Calculations on rocksalt ClNa (space group No. 225) with DFT-PBEsol yield a unit-cell edge length a of 5.594 Å, a volumetric mass density of 2.218 g/cm3, a mean nearest-neighbor separation of 2.797 Å and an average distance from Cl to its 6 nearest neighbors of 2.797 Å. When it is measured, a = 5.64 Å (cubic) and the density is 2.165 g/cm³ (halite, 298 K).
With DFT-r2SCAN, we obtain for W2Al3 (space group I4/mmm) a unit-cell edge length a of 3.337 Å, a cell length c of 13.76 Å, a volumetric mass density of 9.725 g/cm3 and a mean nearest-neighbor separation of 2.639 Å.
With DFT-PBEsol, we obtain for C2GeSi (space group No. 115) (-0.5% uniaxial deformation along [001]) a unit-cell edge length a of 3.159 Å, a cell length c of 4.430 Å, a volumetric mass density of 4.684 g/cm3, a mean nearest-neighbor separation of 1.913 Å, a shortest bond length from C to its first coordination sphere of 1.895 Å and a d_max from C to its first coordination shell of 1.965 Å.
With DFT-r2SCAN, we obtain for galena (PbS) (at 1.5 GPa) a unit-cell edge length a of 5.926 Å, a volumetric mass density of 7.635 g/cm3, a mean nearest-neighbor separation of 2.963 Å, a shortest bond length from Pb to its first coordination sphere of 2.963 Å, a d_max from Pb to its first coordination shell of 2.963 Å and a volumetric strain of -2.413 %. When PbS (cubic, Fm-3m) at ambient pressure is measured, a = 5.94 Å. When PbS (galena, Fm-3m) at ambient pressure is measured, the density is 7.58 g/cm³.
Calculations on CdSe2Zn (space group No. 115) (-1% uniaxial deformation along [001]) with DFT-PBEsol yield a unit-cell edge length a of 4.140 Å, a cell length c of 5.856 Å, a volumetric mass density of 5.554 g/cm3, a mean nearest-neighbor separation of 2.498 Å, a shortest bond length from Zn to its first coordination sphere of 2.458 Å and a d_max from Zn to its first coordination shell of 2.458 Å.
With PBE+D3(BJ), we obtain for 2H-S2Sn (space group No. 164) ((0001) in-plane biaxial strain of -1%) a unit-cell edge length a of 3.631 Å, a cell length c of 5.844 Å, a volumetric mass density of 4.549 g/cm3, a mean nearest-neighbor separation of 2.573 Å, a shortest bond length from Sn to its first coordination sphere of 2.573 Å and a d_max from Sn to its first coordination shell of 2.573 Å. Experiment gives unstrained S2Sn (CdI2 type, P-3m1) a = 3.649, c = 5.902 Å (single crystal, X-ray diffraction). Experiment gives unstrained S2Sn (P-3m1) a density of 4.5 g/cm³ (288 to 298 K).
Calculations on SrGaSnH (space group P3m1) (+1.6% biaxial strain in the (0001) plane) with DFT-PBEsol yield a unit-cell edge length a of 4.493 Å, a cell length c of 4.960 Å, a volumetric mass density of 5.305 g/cm3, a mean nearest-neighbor separation of 2.191 Å, a shortest bond length from Ga to its first coordination sphere of 1.730 Å and a d_max from Ga to its first coordination shell of 1.730 Å. Experimentally, unstrained SrGaSnH (P3m1) has a = 4.483, c = 5.191 Å (diffraction).
Calculations on B1 CTa (at 4 GPa) with DFT-PBEsol yield a unit-cell edge length a of 4.423 Å, a volumetric mass density of 14.81 g/cm3, a mean nearest-neighbor separation of 2.212 Å, a shortest bond length from C to its first coordination sphere of 2.212 Å, a d_max from C to its first coordination shell of 2.212 Å and a volumetric strain of -1.132 %. In the lab, CTa (NaCl type (B1), Fm-3m) at ambient pressure shows a = 4.446 Å. In the lab, CTa (rock salt, Fm-3m) at ambient pressure shows a density of 14800 kg/m³.
Calculations on CLi2N2 (space group No. 139) (+1% uniaxial deformation along [001]) with DFT-PBEsol yield a unit-cell edge length a of 3.641 Å, a cell length c of 8.781 Å, a volumetric mass density of 1.538 g/cm3, a mean nearest-neighbor separation of 1.565 Å, a shortest bond length from Li to its first coordination sphere of 2.058 Å and a d_max from Li to its first coordination shell of 2.058 Å. When unstrained CLi2N2 (I4/mmm) is measured, a = 3.687, c = 8.668 Å (X-ray diffraction). When unstrained CLi2N2 (tetragonal, I4/mmm) is measured, the density is 1.51 g/cm³.
With DFT-PBEsol, we obtain for cadmoselite (CdSe) (at 1 GPa) a unit-cell edge length a of 4.281 Å, a cell length c of 6.990 Å, a volumetric mass density of 5.729 g/cm3, a mean nearest-neighbor separation of 2.620 Å, a shortest bond length from Cd to its first coordination sphere of 2.620 Å and a d_max from Cd to its first coordination shell of 2.625 Å. Experimentally, CdSe (P63mc) at ambient pressure has a = 6.05 Å and a density of 5.66 g/cm³.
With DFT-PBEsol, we obtain for GeSSeSn (space group No. 160) a unit-cell edge length a of 3.978 Å, a cell length c of 19.92 Å, a volumetric mass density of 5.516 g/cm3, a mean nearest-neighbor separation of 2.727 Å, a shortest bond length from Sn to its first coordination sphere of 2.752 Å and a d_max from Sn to its first coordination shell of 3.069 Å.
With DFT-PBEsol, we obtain for CdMgSe2 (space group No. 115) a unit-cell edge length a of 4.266 Å, a cell length c of 5.969 Å, a volumetric mass density of 4.505 g/cm3 and a mean nearest-neighbor separation of 2.587 Å.